Simulation summary

compound & case & method & calculated band gap [eV] & experiment \\
\hline
cubic SrRuO₃ & at 7.5 GPa & HSE06 & 0.0 & SrRuO3 (Pnma) at ambient pressure: band gap = 0 eV (a metal, no gap) \\